beta-K2SO4-type Tl2SeO4 by vdW-DF3-opt2 => formation energy -0.89 eV/atom; vs measured: formation enthalpy -635.8 kJ/mol (298.15 K, solubility measurements)
triclinic WCuO4 by DFT (PBE) => computed least direct gap 0.78 eV
β-MgMoO4 (C2/m) by HSE06+D3 (remark: D3 may have made this false) => formation energy -2.31 eV/atom; vs measured: formation enthalpy -329.9 kcal/mol (298 K)
LaB6 (Pm-3m) by rVV10 => volume 10.3 Å³/atom; vs measured: volume 10.26 Å³/atom (diffraction)
beta-NaFeO2-type InLiS2, single point on the r2SCAN geometry by TASK => computed least direct gap 3.79 eV; vs measured: band gap 3.72 eV (orthorhombic wurtzite-type (beta-NaFeO2 type), single crystal, 80 K, optical absorption edge)
chalcopyrite CdSnAs2 (I-42d) by hybrid DFT (HSE06) => formation energy -0.19 eV/atom; vs measured: formation enthalpy -60.7 kJ/mol
CsCuS6 (P-1) by DFT (PBE) => lattice constant a 7.622 Å, lattice constant b 11.432 Å, lattice constant c 11.401 Å, cell angle α 74.86 degrees, cell angle β 83.24 degrees, cell angle γ 77.32 degrees
monoclinic LaSbS2Br2 (#14) by DFT (PBEsol) => formation energy -1.33 eV/atom
monoclinic Hg3Tl2Te4 (#15) by revPBE+D3 => formation energy -0.15 eV/atom
zinc-blende AlN by BEEF-vdW => formation energy -1.36 eV/atom; vs measured: AlN (P63mc): formation enthalpy -318 kJ/mol (298.15 K)
cubic Bi4Pd3Ce3 (#220) by optB88-vdW => formation energy -0.79 eV/atom
magnetoplumbite-type Fe12BaO19 by HSEsol => formation energy -1.89 eV/atom
SmPd2Al3 (P6/mmm) by HSE06+D3 => volume 17.0 Å³/atom; vs measured: volume 17.76 Å³/atom (diffraction)
hexagonal Ni3Ce7 (#186) by r2SCAN+D4 => formation energy -0.12 eV/atom
tetragonal SnVRh2 (#139) by B3LYP (remark: in its own antiferromagnetic order) => net magnetic moment 0.00 μB/atom
CdI2-type PdTe2 by revPBE => volume 25.9 Å³/atom; vs measured: volume 23.90 Å³/atom (113 K, diffraction)